Task: estimate the PBEsol result for LaCo2Ge2 (I4/mmm) (remark: without LO-TO splitting).
Answer: top zone-centre optical mode 287 cm^-1

Task: estimate the PBEsol+D3(BJ) result for Ga4P3As (P3m1) (-0.5% biaxial strain in the (11-20) plane).
Answer: cell volume per atom 20.5 Å³ per atom

Q: What does HLE16 give for Ca2Nb2O7 (C2/m)?
A: The mean electronic dielectric constant ε_∞ is 3.261 and the mean long-wavelength refractive index is 1.806.
In experiments on Ca2Nb2O7 (phase not stated), the refractive index is 1.97 (single crystal, least principal value).

Task: estimate the r2SCAN result for NiAs-type IrSb.
Answer: cell volume per atom 19.6 Å³ per atom

Task: estimate the PET-OMAD-S (machine-learned potential) result for WAl (P4/nmm).
Answer: G_Hill 80.88 GPa, VRH-averaged elastic modulus E 211.6 GPa, elastic stiffness constant C11 244.3 GPa, elastic stiffness constant C12 180.0 GPa, elastic stiffness constant C13 142.3 GPa and elastic stiffness constant C33 242.2 GPa

Task: estimate the mBEEF result for HfRu3B (Pm-3m).
Answer: E_f -0.53 eV/atom

Q: What does HSE06 give for LuOs2Al2B (P4/mmm)?
A: The E_f is -0.56 eV/atom.

Q: What does rev-vdW-DF2 give for SiC (P-6m2) (+0.5% uniaxial strain along [11-20])?
A: The lowest Γ-point phonon frequency excluding acoustic modes (imaginary reported as negative) is 63.98 cm^-1, the lattice thermal conductivity at room temperature, averaged over x, y and z is 82.48 W m⁻¹ K⁻¹, the basal-plane (⊥ c) lattice thermal conductivity at room temperature is 121.4 W m⁻¹ K⁻¹, the c-axis phonon thermal conductivity κ_ph at room temperature is 4.623 W m⁻¹ K⁻¹ and the isotopically pure lattice thermal conductivity κ_pure at room temperature, averaged over x, y and z is 84.33 W m⁻¹ K⁻¹.
In the lab, unstrained SiC (4H, P63mc) shows a thermal conductivity of 4.9 W/(cm K) (300 K). In the lab, unstrained SiC (6H, P63mc) shows a thermal conductivity of 273 W/(m K) (single crystal, along c, 300 K, semi-insulating). In the lab, unstrained SiC (hexagonal α, P63mc) shows a thermal conductivity of 490 W/(m K) (single crystal, in the basal plane, 298 K).

Q: What does HSE06+D3(BJ) give for ZrMo2O8 (C2/m)?
A: The cell volume per atom is 15.0 Å³ per atom.
Measurements on ZrMo2O8 (C2/c) find a volume of 13.00 Å³/atom (diffraction).

Task: estimate the r2SCAN result for Ca2AuGa3 (Cm).
Answer: electron-phonon coupling constant λ 0.404 and mean free path of electrons at room temperature 7.198 nm

Task: estimate the r2SCAN result for BaAl2O4 (Ama2) (+1% biaxial strain in the (001) plane).
Answer: total energy per atom referenced to zero strain 1.807 meV per atom and average in-plane stress (σ_xx + σ_yy)/2 (tensile > 0) 1.930 GPa

Q: What does LDA give for CsLi2TeBr (I4mm)?
A: The cell volume per atom is 28.1 Å³ per atom.

Q: What does PBEsol give for KLaSe2 (P-3m1)?
A: The electron effective mass is 0.79 m_0.

Task: estimate the PET-OMAD-S (machine-learned potential) result for MgCuP (P4/nmm) (remark: without LO-TO splitting).
Answer: top zone-centre optical mode 374 cm^-1

Q: What does PET-MAD-S 1.6 (machine-learned potential) give for AlB2-type TiB2 (P6/mmm) (remark: without LO-TO splitting)?
A: The top zone-centre optical mode is 810 cm^-1.

Task: estimate the PBEsol+D3 result for PSeCl (P3m1) (on the lattice of AsSeCl).
Answer: calculated smallest direct gap 0.904 eV